DFT results

Q: What does PET-MAD-S 1.6 (machine-learned potential) give for orthorhombic TaWMo2Ge4Si4 [Imm2]?
A: The formation energy is -0.18 eV per atom.

Q: What does LDA (VWN) give for Ga(Al) in cubic TaOs2Al [Fm-3m] (1 in 8)?
A: The density of states within about 0.4 eV of the Fermi level is 0.076 states/eV per atom.

Q: What does DFT (r2SCAN) give for monoclinic WMoGeSi3 [Cm]?
A: The formation energy is -0.27 eV per atom.

Q: What does DFT (LDA) give for orthorhombic HfPtSi2 [Pmn2_1]?
A: The density of states within about 0.2 eV of the Fermi level is 0.303 states/eV per atom.

Q: What does rVV10 give for a neutral Te vacancy (site 5 of 7) in W2Mo2SeTe7 [Pm] (24-atom cell)?
A: The density of states within about 0.4 eV of the Fermi level is 0.420 states/eV per atom.

Q: What does DFT-PBE give for monoclinic Sn3Si2GeO12 [P2]?
A: The formation energy is -1.84 eV per atom.

Q: What does DFT (r2SCAN) give for v(Zn)^{×} in chalcopyrite ZnSiP2 [I-42d] (32-atom cell) (remark: doubtful: the moment doesn't fit the electron count, so bands are partly filled on this k-mesh)?
A: The net spin moment of the cell is 1.185 μB and the largest spin moment on one atom is 0.130 μB.

Task: estimate the DFT-PBE result for B(C) in trigonal TiMoC [P3m1] (1 in 9).
Answer: substitution energy 0.77 eV

Q: What does DFT-PBE give for the (010) surface of Cd2ZnSSe2 [Cm] (6.3 Å film)?
A: The ionization energy is 5.75 eV.

Q: What does SevenNet-l3i5 (machine-learned potential) give for a neutral Fe vacancy in FeI2 [P-3m1] (27-atom cell, Fe-rich) (remark: doubtful: it includes the strain energy of another functional's geometry)?
A: The formation energy is -1.18 eV.

Experimentally, CdTe (F-43m) has an ionisation energy of 5.7 eV.
Task: estimate the HSE06@PBE result for the (10-10) surface of hexagonal CdTe (11.9 Å film).
Answer: ionization energy 5.66 eV

Q: What does vdW-DF give for the (110) surface of zinc-blende MgSe [F-43m] (6.3 Å film)?
A: The surface energy is 0.59 J/m².

Task: estimate the DFT (r2SCAN) result for rhombohedral GaBP2 [R3m].
Answer: hole mass (harmonic mean over directions) 0.259 m_e

Q: What does DFT-PBEsol give for v(Cl)^{×} in hexagonal CsNiCl3 [P6_3/mmc] (30-atom cell)?
A: The net spin moment of the cell is 11 μB and the largest spin moment on one atom is 1.414 μB.

Task: estimate the DFT-PBEsol result for the (001) surface of orthorhombic HfTa2Si6 [C222] (13.3 Å film).
Answer: surface energy 2.61 J/m²

Q: What does DFT (LDA) give for TiS2 [P-3m1] (remark: doubtful: the average over energy may be far from the value at the Fermi level itself, and can even change the other way)?
A: The density of states within about 0.2 eV of the Fermi level is 0.208 states/eV per atom.

Task: estimate the rev-vdW-DF2 result for trigonal NbMoSSe3 [P3m1] (remark: doubtful).
Answer: density of states within about 0.4 eV of the Fermi level 0.377 states/eV per atom

Q: What does DFT-PBE give for a slab cut parallel to the (010) plane of PtZnGa8 (about 12 Å thick (on the ordered crystal's own axes))?
A: The work function is 4.01 eV.

Task: estimate the hybrid DFT (HSE06) result for a sheet of InAlSeTe (remark: doubtful).
Answer: ionization energy 5.23 eV

Task: estimate the PW91 result for Mg3ZnO4 [Amm2].
Answer: volume 12.9 Å³ per atom

Q: What does PET-OMat-S (machine-learned potential) give for In(Sc) in thortveitite (Sc2Si2O7) (1 in 6)?
A: The substitution energy is 5.09 eV.

Q: What does DFT-PBEsol give for the (110) surface of monoclinic Cr3Te4 (7.5 Å film)?
A: The surface energy is 0.64 J/m².

Experimentally, InP (F-43m) has a band gap of 1.35 eV (sphalerite, at Γ).
Q: What does DFT (r2SCAN) give for zinc blende InP [F-43m]?
A: The calculated smallest direct gap is 0.855 eV.

Q: What does PBE+D3(BJ) give for Sn(i)^{×} in cubic Ca6SnGeO2 [Fm-3m] (30-atom cell, from the pure elements) (remark: doubtful: it includes the strain energy of another functional's geometry)?
A: The formation energy is 2.67 eV.

Q: What does DFT-PBEsol give for Cu(Co)^{×} in hexagonal CoCu [P-6m2] (36-atom cell)?
A: The density of states within about 0.4 eV of the Fermi level is 1.013 states/eV per atom, the spin polarisation near the Fermi level is -61.15 %, the net spin moment of the cell is 24.51 μB and the largest spin moment on one atom is 1.493 μB.

Task: estimate the PBE0@PBE result for the (100) surface of orthorhombic HInO2 [Pmn2_1] (9.8 Å film).
Answer: ionization energy 8.17 eV

Q: What does DFT (r2SCAN) give for orthorhombic PtNiSi2 [Pmc2_1]?
A: The density of states within about 0.2 eV of the Fermi level is 0.237 states/eV per atom.

Task: estimate the HSE06@PBE result for monoclinic ordered In0.4Al0.6P [Cm].
Answer: calculated widest gap near the Fermi level 1.988 eV and calculated gap between filled and empty levels 1.988 eV

In experiments on MnCr2S4 (Fd-3m), the ordered moment is 4.7 μB (powder, for Mn, 4.2 K, neutron diffraction).
Q: What does hybrid DFT (HSE06) give for spinel MnCr2S4 [Fd-3m] (remark: not the ground state)?
A: The calculated widest gap near the Fermi level is 1.791 eV, the calculated gap between filled and empty levels is 1.791 eV and the largest spin moment on one atom is 4.423 μB.

Q: What does CHGNet 0.3.0 (machine-learned potential) give for the (100) surface of beta-tin-type InSb [I-4m2] (14.5 Å film)?
A: The surface energy is 0.12 J/m².

In experiments on W0.5Mo0.5Se2 (alloy, P63/mmc), the smallest direct gap is 1.56 eV (optical absorption at room temperature).
Q: What does GLLB-SC give for orthorhombic ordered W0.5Mo0.5Se2 [Pmma]?
A: The calculated smallest direct gap is 1.441 eV.

Q: What does DFT-PBEsol give for a slab cut parallel to the (001) plane of Mn2Fe3 (about 13 Å thick ({310} on the underlying cubic axes), with Pd for the outermost Mn)?
A: The magnetic moment is 1.67 μB per atom.